Calculated properties

[PBE+D3(BJ)] NaCl-type indium monotelluride, at 2 GPa: mean atomic volume = 28.2 Å^3/atom; vs measured: InTe (Fm-3m) at ambient pressure: volume = 29.22 Å³/atom (diffraction)
[MACE-MPA-0 (machine-learned potential)] ordered SrHf0.5Ti0.5O3 in No. 38: bulk elastic modulus = 134 GPa
[PBE+D3(BJ)] B4N3P in No. 25: calculated energy band gap = 1.08 eV
[LDA] HfMoN2 in No. 164, under biaxial strain of +2% in the (0001) plane, other dimensions fixed: DOS near EF (about ±0.2 eV) = 0.302 states/eV per atom, Fermi velocity averaged over the Fermi surface = 3.763 10⁵ m/s, average in-plane stress (σxx + σyy)/2 (tensile > 0) = 12.91 GPa
[r2SCAN] Ba2TiRuO6 in Fm-3m: heat of formation = -2.73 eV per atom
[r2SCAN] HfSiC2 in No. 186, +1% (10-10) biaxial strain: calculated energy band gap = 1.32 eV
[PBEsol] Ba3O2Se in No. 139 (remark: without LO-TO splitting): highest-frequency Γ mode without LO–TO splitting = 292 cm⁻¹
[LDA] ordered In0.5Ga0.5Se, atomically thin sheet, in-plane uniaxial ε = +1.6%, ⊥ shortest lattice translation (remark: doubtful): ionization energy = 6.04 eV
[HSE06@PBE] Ca2AlTaO6 in No. 123, in the Pb2AlTaO6 lattice: calculated energy band gap = 3.70 eV
[PBE+D3] KLaCd2O4 in No. 123, uniaxial [100] strain of +1%: DOS near EF (about ±0.2 eV) = 0.086 states/eV per atom
[PBEsol] CuAu-ordered In0.5Ga0.5P in No. 115: vt (polycrystal) = 2.992 km/s, θD from elastic constants = 350.5 K
[revPBE] MoVS4, sheet: DOS near EF (about ±0.2 eV) = 0.523 states/eV per atom
[PBE] ordered GaP0.25As0.75 in No. 121, -3% (001) biaxial strain: mean atomic volume = 22.1 Å^3/atom
[PBEsol] body-centered cubic tantalum metal: DOS near EF (about ±0.2 eV) = 1.305 states/eV per atom, Fermi velocity averaged over the Fermi surface = 6.127 10⁵ m/s, m.p. = 3065 K; vs measured: melting point = 3269 K (approximate)
[PET-OMAD-S (machine-learned potential)] CaCu5-type SrCu5, -1% (0001) biaxial strain (remark: without LO-TO splitting): highest-frequency Γ mode without LO–TO splitting = 243 cm⁻¹
[PBEsol] double perovskite Ba2CaTeO6: one-third of the trace of the high-frequency dielectric tensor = 4.009, minimum optical phonon frequency ω_min at the Γ point (imaginary modes negative) = -54.46 cm⁻¹